Computed values

1. CoCu3Al3 (R3m): PBEsol average DOS within approximately ±0.2 eV of the Fermi level 0.471 states/eV per atom, DOS spin polarization near EF -18.17 %, largest on-site spin moment 0.680 μB
2. InAl2P3 (C2/m): r2SCAN volume per atom 22.5 Å³/atom
3. Ti4InCN2 (P-6m2): AM05 average DOS within approximately ±0.2 eV of the Fermi level 0.466 states/eV per atom
4. LiGaSe2 (Ibam): r2SCAN+D3(BJ) volume per atom 22.0 Å³/atom; vs lab value: LiGaSe2 (Pna21): volume = 22.98 Å³/atom (diffraction)
5. GeTiO3 (Amm2): PBEsol (remark: without LO-TO splitting) maximum zone-center phonon frequency (no LO-TO splitting) 674 1/cm
6. Rb2SiSb2 (Ibam), -0.5% biaxial strain in the (010) plane: DD-r2SCANH calculated smallest direct gap 1.765 eV
7. FePd6Co (P4/mmm): PET-OMat-S (machine-learned potential) (remark: without LO-TO splitting) maximum zone-center phonon frequency (no LO-TO splitting) 209 1/cm
8. La3Li3Sb4 (I-43d): r2SCAN D_calc 6.019 g/cm³, ⟨dNN⟩ 2.866 angstrom, lattice parameter a 10.07 angstrom, ⟨d⟩ from the Li site to its 8 NNs 2.928 angstrom